DFT results

Within GGA-PBEsol, Pd5AuAgIn5 (Cm) is found to have an average volume per atom of 20.0 Å³ per atom. Within r2SCAN meta-GGA, TiTaCo6 (Fm-3m, no. 225) is found to have a density ρ of 10.59 g cm⁻³, a mean NN distance of 2.527 Å, a lattice parameter a of 7.149 Å and an average of the 12 shortest interatomic distances from the Ta site of 2.527 Å. Pd3In (Fm-3m, no. 225) was studied in GGA-PBEsol (remark: without LO-TO splitting), where its highest Γ-point phonon frequency equals 191 1/cm. Mn4GaC2As (P-6m2, no. 187) was studied in MACE-MPA-0 (machine-learned potential), where its average volume per atom equals 11.0 Å³ per atom. Mg3MnN2O (P4/mmm, no. 123) was studied in TM, where its density of states N(E) averaged over approximately E_F ± 0.2 eV equals 0.221 states/eV per atom, its DOS spin polarization near E_F equals 57.73 % and its maximum local spin moment equals 2.969 μB. Within GGA-PBEsol, La2Pt8NiPd (P6/mmm, no. 191) (+2% biaxial (10-10) strain at constant perpendicular cell length) is found to have a density of states N(E) averaged over approximately E_F ± 0.4 eV of 0.762 states/eV per atom, an energy relative to the unstrained structure of 18.83 meV atom⁻¹ and an average in-plane normal stress (+ tensile, − compressive) of 7.949 GPa. Within r2SCAN meta-GGA, CrPt6P (P4/mmm, no. 123) is found to have a density of states N(E) averaged over approximately E_F ± 0.2 eV of 0.945 states/eV per atom, a DOS spin polarization near E_F of 34.03 % and a maximum local spin moment of 3.461 μB. Within RS-DDH, calcite-type aluminum orthoborate is found to have a calculated band-gap energy of 9.27 eV. Within GGA-PBEsol, PbGe2Te3 (P2_1/m, no. 11) is found to have an average of the 6 shortest interatomic distances from the Te site of 3.066 Å. Within HSEsol, CTe2 (carbon ditelluride) (Cmce, no. 64) is found to have a calculated band-gap energy of 0.84 eV. Nb2WTiO8 (Cmmm, no. 65) was studied in GGA-PBEsol, where its θ_D from elastic constants equals 580.7 K. Within r2SCAN meta-GGA, Ti2RuNiBi2 (I-42d) is found to have an electron effective mass m* of 0.93 m0. Within WC, K2PbCl4 (potassium tetrachloroplumbate(II)) (C2/m, no. 12) is found to have a min. optical phonon freq. at Γ (imag. as negative) of 49.17 1/cm. Ti2In3 (P4/m, no. 83) was studied in DFT-LDA, where its ΔH_f equals -0.21 eV atom⁻¹. Within optB88-vdW, Ti2Mo2CN (Imm2, no. 44) is found to have an average volume per atom of 12.8 Å³ per atom. chalcopyrite silver thiogallate (+3.6% biaxial (100) strain at constant perpendicular cell length) was studied in HSE06 hybrid DFT, where its strong-absorption onset (α = 10 μm⁻¹) equals 3.329 eV, its spectral reflectance at 589 nm equals 20.48 %, its index of refraction at 589 nm equals 2.653, its k at 589 nm equals 0.027, its index of refraction at 193 nm equals 2.505 and its k at 193 nm equals 1.369. As measured, unstrained AgGaS2 (chalcopyrite, I-42d) has a refractive index of 2.32. Within PBEsol+U, Li4NpO5 (I4/m, no. 87) is found to have a magnetization M of 0.10 μ_B/atom. PdGeS2Se (C2/m, no. 12) was studied in rev-vdW-DF2, where its reciprocal of the direction-averaged inverse hole effective mass equals 1.252 m0. Within r2SCAN meta-GGA, Ni7Ge (Pmm2) (remark: doubtful) is found to have a ΔH_f of -0.07 eV atom⁻¹. RhCu4Ag4 (I4/mmm, no. 139) was studied in HISS, where its density of states N(E) averaged over approximately E_F ± 0.2 eV equals 0.226 states/eV per atom. CaAg (Pm-3m, no. 221) was studied in DFT-LDA, where its average volume per atom equals 22.8 Å³ per atom. In the lab, CaAg (Cmcm) shows a volume of 27.05 Å³/atom (diffraction). Within r2SCAN meta-GGA, TiAgGe2 (P4/nmm, no. 129) is found to have a density of states N(E) averaged over approximately E_F ± 0.2 eV of 0.469 states/eV per atom, a Hill shear modulus of 57.08 GPa, a VRH-averaged elastic modulus E of 146.9 GPa, an elastic stiffness constant C11 of 183.0 GPa, an elastic stiffness constant C12 of 111.5 GPa and an elastic stiffness constant C13 of 75.13 GPa. Bi3Se4 (R-3m, no. 166) was studied in r2SCAN+D3(BJ), where its lattice parameter a equals 4.321 Å, its unit cell dimension c equals 37.76 Å, its density ρ equals 7.692 g cm⁻³, its mean NN distance equals 2.903 Å, its minimum first-shell coordination distance d_min of Se equals 2.850 Å and its longest Se bond length in the first coordination shell equals 3.170 Å. Measurements on Bi3Se4 (R-3m) find a = 4.29, c = 41.1 Å. Within MEAM (force field), MnFeCo3Ni3 (P4mm, no. 99) (under biaxial strain of +1.2% in the (001) plane) is found to have an energy relative to the unstrained structure of 2.457 meV atom⁻¹ and an average in-plane normal stress (+ tensile, − compressive) of 2.865 GPa. Within r2SCAN+rVV10, Ta2VSnSe8 (P3m1) (remark: doubtful: it includes the strain energy of another functional's geometry) is found to have a ΔH_f of -0.72 eV atom⁻¹. TiSn3SSe7 (P3m1, no. 156) was studied in DFT-LDA (remark: doubtful: the gap is so narrow that the bands may be crossed or inverted), where its calculated smallest valence-to-conduction band gap at the same k-point equals 0.184 eV. Within rVV10+SOC, W3InO9 (P6mm, no. 183) is found to have a density of states N(E) averaged over approximately E_F ± 0.4 eV of 0.189 states/eV per atom. AgZn5 (Cmmm, no. 65) was studied in HSE12s, where its calculated band-gap energy equals 0.00 eV. Within HSE06 hybrid DFT, MoW3Co8 (P-4m2) (remark: doubtful: it includes the strain energy of another functional's geometry) is found to have a ΔH_f of 0.10 eV atom⁻¹. Ir8Ni (I4/mmm, no. 139) was studied in SCAN, where its calculated band-gap energy equals 0.00 eV. CsIBr (Cm) was studied in MACE-MPA-0 (machine-learned potential), where its ΔH_f equals -1.32 eV atom⁻¹. NaAu3VTe4 (P-43m) was studied in r2SCAN meta-GGA, where its magnetization M equals 0.11 μ_B/atom.